First-principles data

* monoclinic NaBeF3 (P21/c): DFT-HSE06 calculated least direct gap 9.62 eV
* orthorhombic Li3YBi2 (Pmn21): DFT-HSE06 calculated least direct gap 0.92 eV
* orthorhombic BiSbO2S (Cmcm): DFT-r2SCAN calculated least direct gap 1.43 eV
* PbSe2 (I4/mcm): DFT-HSE06 calculated least direct gap 0.73 eV
* Ac2CdO4 (I4/mmm): DFT-HSE06 calculated least direct gap 2.43 eV
* orthorhombic Cu2ZrOI4 (Immm): DFT-HSE06 calculated least direct gap 1.04 eV
* MgGeTeO6 (P312): DFT-HSE06 calculated least direct gap 4.99 eV, density 5.47 g/cm³, energy above competing phases -10 meV/atom
* monoclinic BaUO2Br6 (P21): DFT-HSE06 calculated least direct gap 2.96 eV
* rhombohedral CuNbBr3Cl3 (R3): DFT-HSE06 calculated least direct gap 1.55 eV
* orthorhombic Cu2ZnO2 (C222): DFT-HSE06 calculated least direct gap 1.70 eV, density 6.01 g/cm³, energy above competing phases 193 meV/atom
* rhombohedral BiI3: HSE06+D3 calculated least direct gap 3.05 eV, density 6.08 g/cm³, energy above competing phases -145 meV/atom; vs experiment: smallest direct gap = 1.96 eV (single crystal, spectroscopic ellipsometry), density = 5.778 g/cm³ (293 K)
* monoclinic NaSi2P5 (C2/m): r2SCAN+rVV10 calculated least direct gap 1.32 eV